Simulation summary

Crystal & Space group & System & Functional & Remark & Result & expt. \\
\hline
Ni2SiO4 & Fd-3m & - & HSE06 & without LO-TO splitting & maximum zone-center phonon frequency (no LO-TO splitting) 845 cm^-1 & highest zone-centre phonon = 849 cm⁻¹ (spinel, Raman) \\
InGa2NAs2 & Imm2 & +3.38% shear strain between [100] and [001] & mBEEF & - & average DOS within approximately ±0.2 eV of the Fermi level 0.043 states/eV per atom & - \\